Calculations on WVN in C2/m with LDA yield a computed band gap of 0.00 eV.
With LDA, we obtain for Cu2MgGeS2Te2 in Fmm2 (on the lattice of Cu2CdGeS2Te2) (remark: doubtful: the gap is so narrow that the bands may be crossed or inverted) a computed band gap of 0.09 eV.
With HSE06, we obtain for AuCuIn4 in P4/mmm a computed band gap of 0.00 eV.
Experiment gives In0.75Al0.25P (alloy, P63mc) a band gap of 2.05 eV (nanostructure, 300 K, cathodoluminescence). Calculations on ordered In0.75Al0.25P in R3m with LDA yield a computed band gap of 0.84 eV.
With HSE06, we obtain for Sr2AgHg in Amm2 a computed band gap of 0.00 eV.
With PBEsol, we obtain for ordered AlAs0.5Sb0.5 in P-4m2 (+1.2% biaxial strain in the (001) plane) a computed band gap of 0.62 eV.
In the lab, CaSe (Fm-3m) shows a band gap of 3.85 eV. With HSE06, we obtain for rock-salt CaSe in Fm-3m a computed band gap of 3.04 eV.
With HSE06, we obtain for Sn3Ge2C in I-4m2 (+1% uniaxial strain along [001]) a computed band gap of 0.00 eV.